{"formula": "Zr2V2WRe", "sg": "C2/m", "case": "+1.5% shear strain between [010] and [100]", "xc": "r2SCAN", "density of states N(E) averaged over approximately E_F ± 0.2 eV [states/eV per atom]": 0.754}
{"formula": "FeCoPtNi", "sg": "P2/m", "xc": "LDA", "density of states N(E) averaged over approximately E_F ± 0.2 eV [states/eV per atom]": 1.008, "average Fermi velocity [10⁵ m/s]": 2.988, "spin polarization around the Fermi energy [%]": -41.26, "maximum local spin moment [Bohr magnetons]": 2.715}
{"formula": "B2 OsSi", "case": "shear strain of +4.5% between the [110] and [001] directions", "xc": "r2SCAN", "remark": "doubtful", "density of states N(E) averaged over approximately E_F ± 0.2 eV [states/eV per atom]": 0.123}
{"formula": "CuIn2", "sg": "Fm-3m", "xc": "LDA", "density of states N(E) averaged over approximately E_F ± 0.2 eV [states/eV per atom]": 0.322, "average Fermi velocity [10⁵ m/s]": 12.95}
{"formula": "fct FePt", "case": "under 10 GPa", "experiment": "FePt (P4/mmm): ordered moment = 2.8 μB (for Fe, by neutron diffraction, on a bulk sample)", "xc": "AM05", "density of states N(E) averaged over approximately E_F ± 0.2 eV [states/eV per atom]": 0.644, "average Fermi velocity [10⁵ m/s]": 4.977, "spin polarization around the Fermi energy [%]": -27.93, "maximum local spin moment [Bohr magnetons]": 2.755}
{"formula": "PdIn3", "sg": "Immm", "xc": "PBEsol", "density of states N(E) averaged over approximately E_F ± 0.2 eV [states/eV per atom]": 0.408}
{"formula": "Ga3Al", "sg": "P4/mmm", "xc": "PBEsol", "density of states N(E) averaged over approximately E_F ± 0.2 eV [states/eV per atom]": 0.375}
{"formula": "SrSnS3", "sg": "P63/mmc", "xc": "LDA", "remark": "doubtful", "density of states N(E) averaged over approximately E_F ± 0.2 eV [states/eV per atom]": 0.169}
{"formula": "ZrCuSi2", "sg": "P4/nmm", "xc": "LDA (VWN)", "density of states N(E) averaged over approximately E_F ± 0.2 eV [states/eV per atom]": 0.412}
{"formula": "NbMoN2", "sg": "P-6m2", "case": "+2% (0001) biaxial strain, out-of-plane dimension fixed", "xc": "PBEsol", "density of states N(E) averaged over approximately E_F ± 0.2 eV [states/eV per atom]": 0.460, "average Fermi velocity [10⁵ m/s]": 3.884, "E_strained − E_unstrained [meV atom⁻¹]": 20.11, "mean in-plane stress (negative in compression) [GPa]": 15.43}
{"formula": "TiTaC2", "sg": "R-3m", "case": "at the lattice parameters of HfTaC2", "xc": "revPBE", "density of states N(E) averaged over approximately E_F ± 0.2 eV [states/eV per atom]": 0.344, "average Fermi velocity [10⁵ m/s]": 6.051}
{"formula": "L10 NiCu", "sg": "P4/mmm", "case": "+4.5% biaxial strain in the (100) plane, other dimensions held", "xc": "PBE", "remark": "doubtful", "density of states N(E) averaged over approximately E_F ± 0.2 eV [states/eV per atom]": 1.309, "mean in-plane stress (negative in compression) [GPa]": 14.06}